Calculated properties

When Mn2BaP2 (ThCr2Si2-type tetragonal, I4/mmm) is measured, the ordered moment is 4.2 μB (powder, for Mn, neutron diffraction). According to DFT-PBEsol, tetragonal Mn2BaP2 [No. 139] has an electronic DOS in a window of about ±0.2 eV centered on the Fermi energy of 0.646 states/eV per atom, a spin polarization ratio near the Fermi energy of -41.29 % and a max. atomic spin moment m_s of 1.452 Bohr magnetons.
At the DFT-PBE level, trigonal Nb2C (11-20) [No. 164] (6.3 Å film) shows an electronic DOS in a window of about ±0.2 eV centered on the Fermi energy of 0.880 states/eV per atom.
According to DFT-PBEsol, the (010) surface of NbMo2 [Fmmm] (11.3 Å film) has an electronic DOS in a window of about ±0.2 eV centered on the Fermi energy of 0.731 states/eV per atom.
According to RPBE, tetragonal WNbO4 [No. 119] has an electronic DOS in a window of about ±0.2 eV centered on the Fermi energy of 0.245 states/eV per atom.
According to DFT-PBE, trigonal In2Li (0001) [No. 164] (14.4 Å film) has an electronic DOS in a window of about ±0.2 eV centered on the Fermi energy of 0.392 states/eV per atom.
At the DFT-PBEsol level, tetragonal Zn2AuV (110) [No. 123] (3.9 Å film) shows an electronic DOS in a window of about ±0.2 eV centered on the Fermi energy of 0.680 states/eV per atom.
According to DFT (LDA), trigonal Ta2CN (11-20) [No. 156] (4.8 Å film) has an electronic DOS in a window of about ±0.2 eV centered on the Fermi energy of 0.395 states/eV per atom.
At the DFT-PBEsol level, a (0001) thin film of Al2Mg (about 7 Å thick ({111} on the underlying cubic axes), with In for the outermost Al) shows an electronic DOS in a window of about ±0.2 eV centered on the Fermi energy of 0.500 states/eV per atom.